First-principles data

Cu10InSn (C2/m), -1.6% biaxial strain in the (010) plane
functional: PET-MAD-S 1.6 (machine-learned potential)
volume: 13.0 Å^3/atom

HfSnO4 (C2/c), +1.5% biaxial strain in the (100) plane
functional: r²SCAN
volume: 11.6 Å^3/atom

Bi3SbGe2O10 (P1)
functional: r²SCAN
volume: 14.6 Å^3/atom

InHF2 (C2/m)
functional: GGA-PBEsol
volume: 18.6 Å^3/atom

MgCdSSe (P3m1), at 1 GPa
functional: GGA-PBEsol
volume: 24.9 Å^3/atom

cesium scandium sulfide CsScS2 (P63/mmc), -4.5% axial strain in the [1-100] direction
functional: MACE-MPA-0+D3(BJ) (machine-learned potential)
volume: 24.6 Å^3/atom

potassium niobium oxide KNbO2 (R3m)
functional: PET-OMat-S (machine-learned potential)
volume: 13.2 Å^3/atom

palladium gold germanide Pd4Au4Ge (I4/mmm)
functional: HSE12s
volume: 16.4 Å^3/atom

Y2CaSbN (P4/mmm)
functional: PET-MAD-S 1.6 (machine-learned potential)
volume: 22.3 Å^3/atom

magnesium platinum silicide MgPtSi (F-43m)
functional: r²SCAN+SOC
volume: 17.3 Å^3/atom

sodium iron sulfide NaFeS3 (R-3), biaxially strained by -1% in the (0001) plane
functional: r²SCAN
volume: 18.9 Å^3/atom

α-Ta2C (P-3m1)
functional: HISS
volume: 13.6 Å^3/atom
measured: volume = 13.77 Å³/atom (293 K, diffraction)

Ta3Mo5 (P-4m2)
functional: PET-OMAD-S (machine-learned potential)
volume: 16.1 Å^3/atom

ZrCu2SiGe (Cmcm)
functional: MACE-MPA-0 (machine-learned potential)
volume: 15.0 Å^3/atom

ordered W0.25Mo0.75 (Immm)
functional: mBEEF
volume: 15.4 Å^3/atom

yttrium platinum phosphide YPt3P (P4mm), biaxially strained by -3% in the (001) plane
functional: HSE
volume: 16.6 Å^3/atom

hafnium boride HfB (P21/m)
functional: BEEF-vdW
volume: 13.0 Å^3/atom

Sc3La2P4As (Imm2)
functional: r²SCAN+D3(BJ)-ATM
volume: 22.7 Å^3/atom

chalcopyrite ZnSiP2 (I-42d), biaxially strained by +2% in the (100) plane
functional: GGA-PBEsol
volume: 19.1 Å^3/atom

SnB2TiS6 (R-3)
functional: LDA
volume: 18.8 Å^3/atom

Hf-Cr-In compound Hf2CrIn (P4/mmm), +2.4% axial strain in the [100] direction
functional: HSE03+SOC
volume: 19.3 Å^3/atom

Pd4Se (P-421c)
functional: r²SCAN+SOC
volume: 15.8 Å^3/atom

beta-Ca
functional: GGA-PBEsol
volume: 40.4 Å^3/atom
measured: Ca (Fm-3m): volume = 43.34 Å³/atom (diffraction)

InAgTe2O8 (C2/m)
functional: MACE-MPA-0 (machine-learned potential)
volume: 17.3 Å^3/atom

Ca-Ga compound Ca5Ga (P4/mmm)
functional: GGA-PBEsol
volume: 34.6 Å^3/atom

Rh4Ti2SiGe (Cmmm), biaxially strained by +0.75% in the (001) plane
functional: OFR2
volume: 13.9 Å^3/atom

Cr3Si-type Nb3Sb, biaxially strained by -1.2% in the (110) plane
functional: r²SCAN
volume: 18.2 Å^3/atom
measured: unstrained Nb3Sb (Pm-3n): volume = 18.19 Å³/atom (diffraction)

VW (Cmmm)
functional: PET-OMAD-S (machine-learned potential)
volume: 14.4 Å^3/atom

BiSeO (I4/mmm), +2% axial strain in the [001] direction
functional: r²SCAN
volume: 20.9 Å^3/atom

barium gold phosphide Ba2AuP (R-3m)
functional: GGA-PBEsol
volume: 34.7 Å^3/atom

Ta2SrBaN2O4 (I4mm)
functional: r²SCAN+rVV10
volume: 13.7 Å^3/atom

platinum lead fluoride PtPbF6 (R-3)
functional: GGA-PBEsol
volume: 16.3 Å^3/atom